{"formula": "cubic CsNbO3", "xc": "LDA", "E_form [eV per atom]": -2.70}
{"formula": "Ru2GaP", "sg": "P21", "case": "-2% uniaxial strain along [001]", "xc": "MACE-MPA-0 (machine-learned potential)", "atomic volume [A^3/atom]": 13.7}
{"formula": "GaAl2BN4", "sg": "Ama2", "xc": "PET-OMat-S (machine-learned potential)", "atomic volume [A^3/atom]": 9.6}
{"formula": "FePd2Pt", "sg": "Pmmm", "case": "+0.8% uniaxial strain along [010]", "xc": "EAM (force field)", "atomic volume [A^3/atom]": 13.9}
{"formula": "Sr3HfTi2O9", "sg": "P-3m1", "case": "+3% biaxial strain in the (0001) plane", "xc": "PBEsol", "calculated electronic band gap [eV]": 1.93}
{"formula": "Ba2FeNbO6", "sg": "P4/mmm", "case": "P4/mmm order with 67% unlike pairs", "xc": "WC", "remark": "doubtful: it includes the strain energy of another functional's geometry", "total energy with respect to the P4/mmm configuration with 33% unlike-atom pairs [meV/atom]": 0.763}
{"formula": "Au", "sg": "Fm-3m", "xc": "r²SCAN", "atomic volume [A^3/atom]": 17.6, "measured": "volume = 16.88 Å³/atom (293 K, diffraction)"}
{"formula": "Ru2Co3Ni3", "sg": "P4mm", "xc": "PBE", "density of states within about 0.2 eV of the Fermi energy [states/eV per atom]": 1.507, "spin polarization around the Fermi energy [%]": -7.28, "largest local magnetic moment (spin contribution) [μB]": 1.530}
{"formula": "SnPtS4", "sg": "P3m1", "case": "-2.4% uniaxial strain along [11-20]", "xc": "HSE06@PBE", "calculated electronic band gap [eV]": 1.38}
{"formula": "CoCu3", "sg": "Fm-3m", "xc": "PET-OMat-S (machine-learned potential)", "atomic volume [A^3/atom]": 11.6}
{"formula": "fluorite-type BaCl2", "xc": "PBE+D3(BJ)", "atomic volume [A^3/atom]": 32.3, "measured": "volume = 32.95 Å³/atom (diffraction)"}
{"formula": "Be2C", "sg": "Fm-3m", "case": "-1.5% uniaxial strain along [110]", "xc": "GW (G0W0 from PBE)", "calculated lowest direct bandgap [eV]": 5.057}
{"formula": "simple cubic Sb", "case": "at 4 GPa", "xc": "PBE+D3(BJ)", "mean Fermi velocity ⟨v_F⟩ [10⁵ m/s]": 16.52}
{"formula": "Zr4CAs4", "sg": "I4/mmm", "case": "-2.4% biaxial strain in the (001) plane", "xc": "PET-OMat-S (machine-learned potential)", "atomic volume [A^3/atom]": 25.9}
{"formula": "Al2O3", "sg": "R3m", "case": "-1% biaxial strain in the (0001) plane", "xc": "PBE", "atomic volume [A^3/atom]": 9.2, "measured": "unstrained Al2O3 (R-3c): volume = 8.48 Å³/atom (diffraction)"}
{"formula": "WSe2", "sg": "P63/mmc", "case": "on the lattice of WS2", "xc": "HSE06@PBE", "calculated electronic band gap [eV]": 1.11, "measured": "unstrained WSe2 (P63/mmc): band gap = 1.22 eV (indirect)"}
{"formula": "TiCrCo4", "sg": "F-43m", "case": "-1.5% biaxial strain in the (001) plane", "xc": "PW91", "density of states within about 0.2 eV of the Fermi energy [states/eV per atom]": 1.400, "spin polarization around the Fermi energy [%]": -13.09, "largest local magnetic moment (spin contribution) [μB]": 2.727}
{"formula": "BiSbTe3", "case": "isolated sheet", "xc": "PBE0@PBE", "electron affinity (EA) [eV]": 4.01}
{"formula": "KTlAl2H8", "sg": "Cmmm", "xc": "r²SCAN", "calculated electronic band gap [eV]": 1.84}
{"formula": "Nb3Ti2Si3", "sg": "P63/mcm", "case": "on the lattice of Zr3Ti2Si3", "xc": "LDA", "density of states within about 0.4 eV of the Fermi energy [states/eV per atom]": 0.972}
{"formula": "InAl5As6", "sg": "P3m1", "case": "+2.4% shear strain between [1-100] and [11-20]", "xc": "MS2", "CBM effective mass [m_e]": 0.34}
{"formula": "MnTe", "sg": "P63/mmc", "case": "+3.6% biaxial strain in the (0001) plane", "xc": "PBEsol", "atomic volume [A^3/atom]": 23.0, "measured": "unstrained MnTe (Fm-3m): volume = 26.73 Å³/atom (diffraction)"}
{"formula": "CoCuAl", "sg": "P3m1", "xc": "PBEsol", "elastic stiffness constant C12 [GPa]": 115.8, "elastic stiffness constant C13 [GPa]": 86.36, "elastic stiffness constant C33 [GPa]": 288.7, "elastic stiffness constant C44 [GPa]": 58.01, "largest local magnetic moment (spin contribution) [μB]": 0.878, "ħω_p (directional average) [eV]": 4.850}
{"formula": "ordered W0.25Mo0.75N", "sg": "C2/m", "xc": "r²SCAN", "unit-cell edge length a [Å]": 12.39, "b [Å]": 2.848, "lattice parameter c [Å]": 4.943, "crystal density [g/cm^3]": 10.95, "mean nearest-neighbour distance [Å]": 2.157, "β angle of the conventional unit cell [deg]": 113.3}